First-principles data

crystal & space group & system & functional & remark & result & expt. \\
\hline
Cs$_{4}$Cu$_{2}$SbBi & Amm2, No. 38 & Mg substituting for Cu, substitution level 1/8 & r2SCAN & doubtful: the cells may be in different spin or electronic states, so their differences needn't come from the stated change & computed largest gap near E$_{F}$ 1.021 eV; computed gap between the highest occupied and lowest unoccupied levels 0.000 eV & - \\
BaMg2SbBi & P3m1 & P substituting for Sb, 1 in 9 & HSE06 & - & computed largest gap near E$_{F}$ 1.282 eV; computed gap between the highest occupied and lowest unoccupied levels 1.282 eV & - \\
Ga$_{6}$PAs$_{5}$ & Pmm2, No. 25 & Fe substituting for Ga (site 1 of 4), substitution level 1/24 & HSE06 & - & computed largest gap near E$_{F}$ 0.816 eV; computed gap between the highest occupied and lowest unoccupied levels 0.816 eV; total spin moment per cell 5 Bohr magnetons; maximum atom-resolved spin moment 3.721 Bohr magnetons & - \\
calcium pyrotantalate (Ca$_{2}$Ta$_{2}$O$_{7}$) & Fd$\bar{3}$m, No. 227 & Ag substituting for Ca, substitution level 1/8 & vdW-DF2 & - & computed largest gap near E$_{F}$ 2.172 eV; computed gap between the highest occupied and lowest unoccupied levels 0.221 eV & - \\
AgLaSrS$_{2}$Te & Cmcm, No. 63 & - & HSE06 & - & computed largest gap near E$_{F}$ 1.809 eV; computed gap between the highest occupied and lowest unoccupied levels 1.809 eV & - \\
SrSiO3 & P-1 & H substituting for O (site 7 of 9), 1 in 18 & HSE06 & - & computed largest gap near E$_{F}$ 5.987 eV; computed gap between the highest occupied and lowest unoccupied levels 0.000 eV & - \\
PtHf$_{2}$S$_{6}$ & P$\bar{3}$m1, No. 164 & I substituting for S (site 3 of 3), substitution level 1/24 & DD-r2SCANH & - & computed largest gap near E$_{F}$ 1.138 eV; computed gap between the highest occupied and lowest unoccupied levels 0.000 eV & - \\
ZnAg$_{2}$SiTe$_{4}$ & I$\bar{4}$2m, No. 121 & Ge substituting for Si, substitution level 1/5 & DD-RSH-CAM & - & computed largest gap near E$_{F}$ 0.886 eV; computed gap between the highest occupied and lowest unoccupied levels 0.886 eV & - \\
Sn3Si3N8 & C2 & Ga substituting for Si (site 2 of 2), 1 in 6 & HSE06 & - & computed largest gap near E$_{F}$ 2.048 eV; computed gap between the highest occupied and lowest unoccupied levels 0.000 eV; total spin moment per cell 1 Bohr magnetons; maximum atom-resolved spin moment 0.150 Bohr magnetons & - \\
AlZn$_{2}$AgTe$_{4}$ & I$\bar{4}$2m, No. 121 & In substituting for Al, substitution level 1/4 & HSE06 & - & computed largest gap near E$_{F}$ 1.877 eV; computed gap between the highest occupied and lowest unoccupied levels 1.877 eV & - \\
bismuth orthoniobate (BiNbO$_{4}$) & C2/c, No. 15 & W substituting for Nb, substitution level 1/4 & r2SCAN & - & computed largest gap near E$_{F}$ 2.081 eV; computed gap between the highest occupied and lowest unoccupied levels 0.373 eV & undoped BiNbO4 (phase not stated): band gap 3.5 eV \\
SnAl$_{2}$ZnO$_{6}$ & R3, No. 146 & Pb substituting for Sn, substitution level 1/4 & r2SCAN+rVV10 & - & computed largest gap near E$_{F}$ 2.671 eV; computed gap between the highest occupied and lowest unoccupied levels 2.671 eV & - \\
NbCuK$_{2}$S$_{4}$ & Fddd, No. 70 & Pb substituting for Cu, substitution level 1/4 & GW (G0W0@r2SCAN) & doubtful & computed largest gap near E$_{F}$ 1.519 eV & - \\
Cd$_{4}$BeSe$_{5}$ & I$\bar{4}$, No. 82 & As substituting for Se (next to 4 Cd), substitution level 1/15 & r2SCAN & - & computed largest gap near E$_{F}$ 1.107 eV; computed gap between the highest occupied and lowest unoccupied levels 0.000 eV & - \\
Mo4Se5Te3 & P1 & P substituting for Te (site 1 of 3), 1 in 6 & r2SCAN+D3(BJ) & - & computed largest gap near E$_{F}$ 0.364 eV; computed gap between the highest occupied and lowest unoccupied levels 0.000 eV & - \\
Ag$_{2}$SiTe$_{3}$ & Cc, No. 9 & Se substituting for Te (site 1 of 3), substitution level 1/18 & PBE0 & - & computed largest gap near E$_{F}$ 1.781 eV; computed gap between the highest occupied and lowest unoccupied levels 1.781 eV & - \\
orthorhombic silicon(IV) sulfide & Ibam, No. 72 & Sb substituting for Si, substitution level 1/12 & B3LYP & - & computed largest gap near E$_{F}$ 1.984 eV; computed gap between the highest occupied and lowest unoccupied levels 1.558 eV; total spin moment per cell 1 Bohr magnetons; maximum atom-resolved spin moment 0.216 Bohr magnetons & - \\
InSc$_{4}$YN$_{6}$ & P3m1, No. 156 & neutral In antisite on the Sc site (site 4 of 4), simulation box of 36 atoms & HSE06 & - & computed largest gap near E$_{F}$ 1.715 eV; computed gap between the highest occupied and lowest unoccupied levels 1.715 eV & - \\
kesterite CZGeS & - & Sc substituting for Zn, substitution level 1/5 & HSE06 & - & computed largest gap near E$_{F}$ 1.609 eV; total spin moment per cell 0.994 Bohr magnetons; maximum atom-resolved spin moment 0.433 Bohr magnetons & undoped Cu2ZnGeS4 (I-4): band gap 2.11 eV (10 K, optical transmission) \\
Al4PAsSb2 & Amm2 & - & HSE06 & - & computed largest gap near E$_{F}$ 1.266 eV; computed gap between the highest occupied and lowest unoccupied levels 1.266 eV & - \\
BiScSr$_{2}$O$_{6}$ & R$\bar{3}$, No. 148 & Lu substituting for Sr, substitution level 1/8 & HSE06 & doubtful & computed largest gap near E$_{F}$ 2.315 eV & - \\
BaBr2F8 & I-4 & neutral F vacancy (site 3 of 4), 44-atom cell & HSEsol & doubtful & computed largest gap near E$_{F}$ 2.691 eV & - \\
Al$_{2}$Ga$_{3}$In$_{3}$As$_{8}$ & R3m, No. 160 & neutral As monovacancy (site 4 of 8), simulation box of 64 atoms & HSE06 & - & computed largest gap near E$_{F}$ 0.310 eV; computed gap between the highest occupied and lowest unoccupied levels 0.000 eV & - \\
Al$_{3}$In$_{2}$Sc$_{3}$N$_{8}$ & P3m1, No. 156 & - & r2SCANh+SOC & - & computed largest gap near E$_{F}$ 2.405 eV; computed gap between the highest occupied and lowest unoccupied levels 2.405 eV & - \\
Zn$_{2}$CdMgO$_{4}$ & I$\bar{4}$, No. 82 & neutral Mg monovacancy, simulation box of 32 atoms & r2SCAN+rVV10 & doubtful & computed largest gap near E$_{F}$ 0.641 eV & - \\
B7P2As3Sb2 & R3m & - & LDA & - & computed largest gap near E$_{F}$ 0.444 eV; computed gap between the highest occupied and lowest unoccupied levels 0.444 eV & - \\
Gd2SiO5 & P21/c & As substituting for Si, 1 in 4 & HSE06 & - & computed largest gap near E$_{F}$ 2.426 eV; computed gap between the highest occupied and lowest unoccupied levels 2.118 eV; total spin moment per cell 57 Bohr magnetons; maximum atom-resolved spin moment 6.955 Bohr magnetons & undoped Gd2SiO5 (P21/c): band gap 5.95 eV \\
hexagonal dilithium peroxide & - & Ge substituting for Li (site 2 of 2), substitution level 1/16 & HSE06 & - & computed largest gap near E$_{F}$ 1.901 eV; computed gap between the highest occupied and lowest unoccupied levels 1.694 eV; total spin moment per cell 3 Bohr magnetons; maximum atom-resolved spin moment 0.466 Bohr magnetons & undoped LiO (P63/mmc): optical gap 3.0 eV (powder, 295 K, UV/Vis diffuse reflectance) \\
Ga6AlP7 & R3m & S substituting for P (site 3 of 7), 1 in 21 & HSE06 & - & computed largest gap near E$_{F}$ 2.028 eV; computed gap between the highest occupied and lowest unoccupied levels 0.000 eV & - \\
Ga$_{6}$As$_{5}$Sb & Pmm2, No. 25 & neutral Sb antisite on the As site (site 2 of 3), simulation box of 24 atoms & HSE06 & - & computed largest gap near E$_{F}$ 0.987 eV; computed gap between the highest occupied and lowest unoccupied levels 0.987 eV & - \\
NaHgPO4 & Cmcm & F substituting for O (site 2 of 2), 1 in 16 & PBEsol & - & computed largest gap near E$_{F}$ 1.758 eV; computed gap between the highest occupied and lowest unoccupied levels 0.000 eV & - \\
Cd$_{3}$STe$_{2}$ & P3m1, No. 156 & - & r2SCAN0 & - & computed largest gap near E$_{F}$ 1.883 eV; computed gap between the highest occupied and lowest unoccupied levels 1.883 eV & - \\